Computed values

PBE+D3(BJ) gives SnPtS₂Se₂ in Pm a Hill shear modulus of 28.48 GPa, a Young's modulus (Voigt–Reuss–Hill average) of 70.74 GPa and a Poisson's ratio from the Hill-averaged bulk and shear moduli of 0.242.
HSEsol predicts that Hf₂TiS₃Se₃ in Cm has a calculated direct band gap of 1.008 eV.
Buckingham (force field) predicts that TiO2(B) in C2/m has a volume per atom of 11.9 A^3/atom. In the lab, TiO2 (P42/mnm) shows a volume of 10.41 Å³/atom (diffraction).
DFT-HSE06 gives a 2D slab of BiSbTe₃ a calculated E_gap of 1.13 eV.
DFT-r2SCAN predicts that a (110)-oriented alpha-Bi₂Pd surface in C2/m (8.2 Å film) has an electronic DOS in a window of about ±0.2 eV centered on the Fermi energy of 0.440 states/eV per atom.
DFT-r2SCAN predicts that a substitutional Ti impurity at the In site (site 2 of 6) in In₆AlAs₇ in P1 (1 in 12) (remark: doubtful: the moment doesn't fit the electron count, so bands are partly filled on this k-mesh) has a net spin magnetization integrated over the cell of 0.889 Bohr magnetons and a largest single-site spin moment (m_max) of 0.715 Bohr magnetons.
r2SCANh predicts that α-quartz BeF₂ has a calculated widest band gap in the vicinity of the Fermi level of 10.13 eV and a calculated HOMO-LUMO gap of 10.13 eV.
DFT (LDA) predicts that a (110)-oriented B2 RuAl surface in Pm3̄m (8.4 Å film) (remark: doubtful: it includes the strain energy of another functional's geometry) has a specific surface energy of 2.64 J/m^2.
DFT-PBEsol predicts that GaBi in P4/nmm (remark: doubtful) has an electronic DOS in a window of about ±0.2 eV centered on the Fermi energy of 0.243 states/eV per atom.
r2SCAN+SOC predicts that a neutral Ta vacancy (next to 4 Mo, 8 Ta and 2 W) in Ta₃WMo₂ in Amm2 (24-atom cell, from the pure elements) (remark: doubtful: it includes the strain energy of another functional's geometry) has a formation energy of 3.63 eV.
DFT-r2SCAN predicts that a (112̄0)-oriented H₂Cd₂O₂BrCl surface in P3m1 (5.5 Å film) (remark: doubtful: it includes the strain energy of another functional's geometry) has a specific surface energy of 0.41 J/m^2.
DFT-r2SCAN gives a substitutional Ge impurity at the Ga site (site 2 of 4) in Ga₄Al₂As₅N in Pm (1 in 8) a substitution energy E_sub of 1.17 eV.
DFT-PBEsol predicts that a substitutional Cu impurity at the Pd site in HfPdSi in Pnma (1 in 8) has an a of 6.507 Å, a b of 3.867 Å, a c lattice constant of 7.502 Å, an average nearest-neighbor distance at the 12-coordinate dopant site of 2.789 Å and a lattice volume change on a per-atom basis of -0.576 %.
PBE+D3(BJ) predicts that the (11-20) surface of TlGaPAs in R3m (4.1 Å film) has a calculated E_gap of 1.23 eV.
MACE-MPA-0 (machine-learned potential) predicts that InGaAl₂Se₆ in R3 has a Hill shear modulus of 17.38 GPa, a Young's modulus (Voigt–Reuss–Hill average) of 47.47 GPa, a frequency of the highest optical mode at Γ in the computed cell of 254.9 cm^-1, a ΔE_mix vs. R32 GaAlSe₃ and R32 InAlSe₃ of 2.313 meV per atom, a Poisson's ratio from the Hill-averaged bulk and shear moduli of 0.366 and a polycrystalline longitudinal sound velocity of 3.963 km s⁻¹.
PBE+D3(BJ) predicts that a 2D slab of Bi₂Sb₂Se₃Te₃ in C2/m (2 layers) has an electron affinity χ of 4.63 eV.
SCAN gives Rb₂AgInBr₆ in Fm3̄m (remark: doubtful: it includes the strain energy of another functional's geometry) a formation enthalpy of -1.40 eV atom⁻¹.
DFT-PBEsol gives a neutral Si vacancy in HfSiC₂ in R3m (28-atom cell) an average outward displacement of the defect's nearest neighbors of 0.446 Å and a maximum change in position of a host atom of 0.535 Å.
DFT-PBEsol predicts that the (100) surface of HfZrTi4N6 in C2/m (13.8 Å film) has a mean nearest-neighbour distance of 2.093 Å, a z_max − z_min of the slab's atomic positions of 12.19 Å and a shortest interatomic distance of 2.002 Å.
DFT-PBEsol gives ZrNb₃C₂N₂ in P3m1 a minimum optical phonon frequency ω_min at the Γ point (imaginary modes negative) of 111.0 cm^-1.
MS2 predicts that a (110) slab of CdSe (about 13 Å thick) has an electron affinity χ of 4.50 eV.
HSE06@PBE predicts that a (101̄0) slab of GaN (about 14 Å thick) has a calculated E_gap of 2.90 eV.
DFT (LDA) gives a substitutional Bi impurity at the Sn site in SnGeTe₂ in Pmn2₁ (25% Bi) an electronic DOS in a window of about ±0.4 eV centered on the Fermi energy of 0.215 states/eV per atom.
DFT-PBEsol predicts that a (100)-oriented Pt₂GeSi surface in Pmma (9.8 Å film) has a work function φ of 4.88 eV.
DFT-PBEsol gives Pb substituting for Li (6-fold site) in Li3N in P6/mmm (1 in 24) an a of 3.621 Å, a c lattice constant of 3.907 Å, an average nearest-neighbor distance at the 6-coordinate dopant site of 2.501 Å and a lattice volume change on a per-atom basis of 2.275 %.
DFT (LDA) gives a sheet of In3Ga3S3TeSe2 (remark: doubtful) an electron affinity χ of 3.84 eV.
DFT-PBE predicts that LiI₃O₈ in P4̄ (remark: doubtful) has a harmonic average of the effective mass of holes over crystal directions of 3.252 mₑ.
DFT (LDA) gives LaGe₂NbO₈ in I4̄m2 (remark: doubtful) a harmonic average of the effective mass of holes over crystal directions of 0.831 mₑ.
DFT (LDA) predicts that a 2D slab of HfTe₂ in P6₃mc (1 layer) (remark: doubtful: it includes the strain energy of another functional's geometry) has a formation enthalpy of -0.73 eV atom⁻¹.
DFT-r2SCAN gives InN in F-43m a frequency of the highest optical mode at Γ in the computed cell of 573.9 cm^-1.
DFT-PBEsol predicts that a substitutional Sn impurity at the Zn site (site 1 of 2) in MgZn₄O₅ in C2/m (1 in 12) has an a of 10.14 Å, a b of 3.054 Å, a c lattice constant of 7.485 Å, an average nearest-neighbor distance at the 6-coordinate dopant site of 2.325 Å and a lattice volume change on a per-atom basis of 4.821 %.
MS2 predicts that NbV in Pm3̄m has an electronic DOS in a window of about ±0.4 eV centered on the Fermi energy of 1.601 states/eV per atom, a ħω_p (directional average) of 8.184 eV and a directionally averaged resistivity–mean free path product of 3.704 10⁻¹⁶ Ω m².